HgCdTe2 (space group I-42d), (110) surface, film 11.5 angstroms in thickness
functional: r2SCAN
specific surface energy: 0.21 J m⁻²

Hf12TiAl3 (space group P4/mmm), neutral Hf vacancy (site 5 of 5), 32-atom cell, from the pure elements
functional: PET-MAD-S 1.6 (machine-learned potential)
formation energy: 2.27 eV

SnCaO3 (space group R-3), Ga_Sn center, 12.5% Ga substitution
functional: HSE06
calculated largest energy gap near the Fermi level: 4.264 eV
calculated HOMO-LUMO gap: 0.317 eV
total spin moment per cell: 1 μ_B
maximum spin magnetic moment on a single atom: 0.144 μ_B
experiment: undoped SnCaO3 (R-3): band gap = 4.4 eV (powder, optical absorption)

PdIrHf2, (001)-oriented film, thickness ≈ 9 Å, indices referred to the ordered cell, Rh substituted for the outermost Ir
functional: BEEF-vdW
mean density of states in a window of roughly ±0.2 eV centred on EF: 0.748 states/eV per atom

MoZrN2 (space group P31m)
functional: HISS
calculated bandgap: 0.41 eV

YIr2B2 (space group Fddd), (010) surface, 9.2 Å film
functional: mTASK
electron work function: 4.08 eV

RhScAs (space group P-62m), (10-10) surface, film 5.7 angstroms in thickness
functional: r2SCAN+SOC
remark: doubtful: it includes the strain energy of another functional's geometry
specific surface energy: 1.70 J m⁻²

Al2B4N5P (space group P1), S_N center (site 2 of 3), sublattice concentration 1/15
functional: r2SCAN
calculated largest energy gap near the Fermi level: 1.404 eV
calculated HOMO-LUMO gap: 0.023 eV

AgSr4 (space group Fmmm)
functional: r2SCAN
elastic Debye temperature θD: 143.6 K

AgDySb2 (space group P4/nmm)
functional: PBEsol
calculated bandgap: 0.00 eV

FeAu4, (101) film, about 8 Å thick ({551} on the underlying cubic axes)
functional: HSE06
magnetic moment per atom: 0.69 Bohr magnetons per atom

FeSeS (space group P213), (001) surface, film 5.5 angstroms in thickness
functional: r2SCAN+rVV10
conduction band minimum below the vacuum level: 4.30 eV

AlIn2N2P (space group Pm)
functional: HSE06
mean density of states in a window of roughly ±0.4 eV centred on EF: 0.031 states/eV per atom

CaCuZnAl (space group R3m), (11-20) surface, 4.2 Å film
functional: r2SCAN
specific surface energy: 1.10 J m⁻²

Ba4LaSn3O12 (space group Im-3m), Bi substituting for Sn, 1 in 6
functional: PBEsol
mean density of states in a window of roughly ±0.4 eV centred on EF: 0.542 states/eV per atom

ReGaSi (space group P4/nmm), (110) surface, 4.5 Å film
functional: r2SCAN
electron work function: 4.45 eV

Pd4Pt2Y2B (space group I4/mmm), Ti_Y center, 12.5% Ti substitution
functional: HSE06
mean density of states in a window of roughly ±0.4 eV centred on EF: 0.366 states/eV per atom

Cu2Pt7 (space group P-31m), Mn_Cu center, sublattice concentration 1/6
functional: PBEsol
substitution energy: -0.78 eV

RhY2Si2 (space group P4/mbm)
functional: PBEsol
min. optical phonon freq. at Γ (imag. as negative): 32.22 cm-1

K6O2Se (space group P-31m)
functional: r2SCAN
mean atomic volume: 32.0 Å3/atom

Bi3InO6 (space group R-3), Tl substituting for In (site 2 of 2), 1 in 4
functional: HSE06
calculated largest energy gap near the Fermi level: 3.179 eV
calculated HOMO-LUMO gap: 3.179 eV

Ga3BNAs3 (space group P1), neutral H interstitial, 32-atom cell, from the pure elements
functional: r2SCAN+rVV10
remark: doubtful: it includes the strain energy of another functional's geometry
formation energy: -0.14 eV

Al4CoRhRu2 (space group R3m), Fe_Ru center (8-fold site), sublattice concentration 1/8
functional: PBEsol
remark: doubtful
total spin moment per cell: 1.226 μ_B

Sn2PbS2Se (space group Cmc21), (001) surface, film 8.8 angstroms in thickness
functional: LDA
remark: doubtful: it includes the strain energy of another functional's geometry
specific surface energy: 0.28 J m⁻²

β-Co2As2O7 (space group C2/m), (110) surface, film 9.9 angstroms in thickness
functional: HSE06
specific surface energy: 0.35 J m⁻²

Bi4BaO6Cl2 (space group I4/mmm), Br_Cl center, sublattice concentration 1/4
functional: rVV10
mean density of states in a window of roughly ±0.4 eV centred on EF: 0.199 states/eV per atom

Al4Ir3 (space group R-3m), (0001) surface, film 20.2 angstroms in thickness
functional: mBEEF
remark: doubtful: it includes the strain energy of another functional's geometry
specific surface energy: 1.76 J m⁻²

In3GaSe3S (space group Pmc21), sheet, 2 layers
functional: rVV10
cleavage energy: 0.32 J m⁻²

VCrMnSi (space group F-43m), (110) surface, 6.0 Å film
functional: PBEsol
remark: doubtful
specific surface energy: 2.81 J m⁻²

Pd6WMg (space group P4/mmm), Mg_Pd^0 center (next to 2 Mg, 8 Pd and 2 W), relative to the pure elements, supercell of 32 atoms
functional: PBEsol
formation energy: 0.44 eV

Al3AgSc4 (space group Pmmm), Ag_Al^0 center (site 1 of 2), 32-atom supercell
functional: r2SCAN
mean density of states in a window of roughly ±0.4 eV centred on EF: 0.664 states/eV per atom

AgGaP2S6 (space group C2), sheet, 1 layer
functional: HSE06+D3
ionization potential: 6.55 eV